First-principles data

tetragonal TiO2 (P42/mnm, No. 136) (fixed SnO2 cell) was studied in PET-MAD-S 1.6 (machine-learned potential), where its bulk modulus K equals 115 GPa. Measurements on unstrained TiO2 (rutile, P42/mnm) find a bulk modulus of 206 GPa. trigonal BaCd2P2 (P-3m1, No. 164) was studied in PBE (remark: doubtful), where its static dielectric constant ε0 equals 24. Within r2SCAN, rhombohedral PbHgSeTe (R3m, No. 160) is found to have a V/N of 30 Å³/atom. Within rev-vdW-DF2, orthorhombic ordered InCl0.5I0.5 (Amm2, No. 38) (-1.5% axial strain in the [010] direction) is found to have a V/N of 34 Å³/atom. A two-dimensional crystal of FePS3 was studied in PBEsol (remark: doubtful), where its largest local spin magnetic moment μ_spin equals 2.673 μ_B. cubic ZrPtSn (F-43m, No. 216) was studied in PBEsol, where its Voigt–Reuss–Hill shear modulus equals 69.02 GPa, its E_Hill equals 179.3 GPa, its second-order elastic constant C11 equals 228.0 GPa, its second-order elastic constant C12 equals 108.9 GPa and its second-order elastic constant C44 equals 76.18 GPa. Within r2SCAN, orthorhombic Co2NiSi6 (Cmmm, No. 65) (remark: doubtful: it includes the strain energy of another functional's geometry) is found to have a relative energy E_rel (reference: I4/mmm ordering) of -3.320 meV per atom. orthorhombic Cs2TaNbO6 (Pmm2, No. 25) was studied in PBEsol, where its static dielectric constant ε0 equals 21. zinc-blende InN (-2% axial strain in the [111] direction) was studied in PET-OMat-S (machine-learned potential) (remark: without LO-TO splitting), where its highest optical phonon frequency at Γ equals 444 cm-1. Experimentally, InN (F-43m) has a highest zone-centre phonon of 457 cm⁻¹ (film, Raman scattering). Within r2SCAN, orthorhombic Fe2AlB2 (Cmmm, No. 65) is found to have a net magnetization of 0.6 μB/atom. As measured, it has a saturation moment per atom of 0.48 μB (2 K, saturation magnetisation). 51R-SiC (R3m) (+0.5% biaxial strain in the (0001) plane) was studied in mBJ, where its computed energy band gap equals 2.9 eV. When unstrained SiC (4H, P63mc) is measured, the band gap is 3.3 eV (indirect). Within SevenNet-l3i5 (machine-learned potential), tetragonal CuCo2Ni (I4/mmm, No. 139) is found to have a lowest zone-center optical phonon frequency (negative if imaginary) of 185.6 cm-1. Within PBEsol, MnCo2Ni (P4/mmm) is found to have a density of states N(E) averaged over approximately EF ± 0.2 eV of 1.462 states/eV per atom, a ⟨vF⟩ of 2.315 10⁵ m/s, a spin polarisation of the electronic states near the Fermi level of 40.04 % and a largest local spin magnetic moment μ_spin of 2.112 μ_B. Within SevenNet-0 (machine-learned potential), tetragonal BaPbHf2O6 (P4/mmm, No. 123) is found to have a lowest zone-center optical phonon frequency (negative if imaginary) of -85.83 cm-1. Within HSE06@PBE, trigonal BeCl2 (P3121, No. 152) is found to have a computed energy band gap of 7.9 eV. Within PBE, orthorhombic Ni6GaBi (Pmm2, No. 25) (+4.5% equibiaxial strain in (010)) is found to have a maximum first-shell Ni–neighbour separation r_max of 2.924 Å and a strain perpendicular to the (010) plane of -3.695 %. trigonal ordered K0.75Na0.25Au2 (P3m1, No. 156) was studied in PBE, where its V/N equals 23 Å³/atom. Within PBEsol, GdFe4Al8 (I4/mmm) (-0.8% biaxial strain in the (001) plane) is found to have a net magnetization of 0.9 μB/atom. B1 TiC was studied in LDA, where its formation energy equals -1.0 eV atom⁻¹. Experimentally, it has a formation enthalpy of -183.8 kJ/mol (face-centred cubic, 298 K). Within HSE06@PBE, a two-dimensional crystal of BiSb3Se6 is found to have a computed energy band gap of 1.0 eV. trigonal CdSiP2 (P3m1, No. 156) was studied in LDA, where its V/N equals 21 Å³/atom. Within PBEsol+D3(BJ), rhombohedral ordered CsCl0.5Br0.5 (R-3m, No. 166) is found to have a formation energy of -2.1 eV atom⁻¹. Within LDA, CdCl2-type NiCl2 (R-3m, No. 166) (-2% equibiaxial strain in (0001)) (remark: doubtful) is found to have an electron band mass of 1.41 m_e. Within PBE+D3, orthorhombic AgInSTe (I212121, No. 24) (-2.25% axial strain in the [010] direction) is found to have a computed direct gap Eg,dir of 0.352 eV.